DFT results

| Formula | Symmetry | System | Functional | Remark | Result | measured |
|---|---|---|---|---|---|---|
| Ti2W4CN5 | P3m1 | - | r2SCAN | - | heat of formation -0.70 eV atom⁻¹ | - |
| In-Au-Cu-Sn compound InAuCu2Sn8 | #139 | - | MACE-MPA-0 (machine-learned potential) | - | heat of formation 0.02 eV atom⁻¹ | - |
| O6P2Sr | #162 | - | SCAN+rVV10 | doubtful | reciprocal of the direction-averaged inverse hole effective mass 5.888 m₀ | - |
| BiSbSnZn | #160 | - | PBEsol | - | volume 32.5 Å³ per atom | - |
| Al3N2P | #156 | - | r2SCAN | - | a-axis length 3.336 Å; unit-cell parameter c 16.51 Å; volumetric mass density 2.920 g/cm³; mean nearest-neighbor separation 1.964 Å; shortest N nearest-neighbour distance 1.887 Å; longest N bond length in the first coordination shell 1.993 Å | - |
| WAs2 (tungsten arsenide) | #12 | uniaxial strain ε = +2% along [010] | r2SCAN | - | longest W bond length in the first coordination shell 3.416 Å; mean transverse strain ε_trans -0.448 % | - |
| La3AuGa2 | P4/mmm | -2.25% biaxial strain in the (001) plane, other dimensions held | LDA | - | density of electronic states g(E) within roughly 0.2 eV on either side of the Fermi level 0.777 states/eV per atom; total energy per atom referenced to zero strain 12.80 meV per atom; average in-plane stress (σ_xx + σ_yy)/2 (tensile > 0) -3.684 GPa | - |
| In2GaSb3 (indium gallium antimonide) | #36 | - | PET-MAD-S 1.6 (machine-learned potential) | - | Hill shear modulus 22.65 GPa; E_Hill 57.99 GPa; VRH Poisson's ratio 0.280; Vickers hardness H_V from an empirical formula 3.420 GPa; v_L (polycrystal) 3.643 km s⁻¹; transverse sound velocity v_t of the polycrystalline aggregate 2.013 km s⁻¹ | - |
| In3P2Sb | #119 | under 1 GPa | r2SCAN | without LO-TO splitting | highest phonon wavenumber at q = 0 (without LO–TO splitting) 311 cm⁻¹ | In3P2Sb (alloy, F-43m): highest zone-centre phonon = 295 cm⁻¹ (film, room-temperature Raman scattering) |
| Ni3Ge (nickel germanide) | #194 | uniaxial strain ε = +1.2% along [1-100] | r2SCAN+rVV10 | - | calculated energy gap 0.00 eV | - |
| IrNiPt2Ta2Zn2 | #21 | biaxial ε_∥ = +1.6%, (001) plane | r2SCAN | - | longest Pt bond length in the first coordination shell 2.857 Å; strain along the (001) plane normal -1.305 % | - |
| ZrNbAs2 (zirconium niobium arsenide) | #186 | - | HSE06 | - | volume 19.0 Å³ per atom | - |
| CMnN2 | #187 | - | LDA | doubtful: it includes the strain energy of another functional's geometry | heat of formation -0.21 eV atom⁻¹ | - |
| S2Te2WZr | #156 | - | rev-vdW-DF2 | - | density of electronic states g(E) within roughly 0.2 eV on either side of the Fermi level 0.494 states/eV per atom | - |
| MgAs2 (magnesium arsenide) | #98 | - | mBEEF | - | reciprocal of the direction-averaged inverse hole effective mass 0.384 m₀ | - |
| Ti-Pd compound TiPd | #11 | - | LDA | - | density of electronic states g(E) within roughly 0.2 eV on either side of the Fermi level 1.077 states/eV per atom; average Fermi velocity 2.966 10⁵ m/s | - |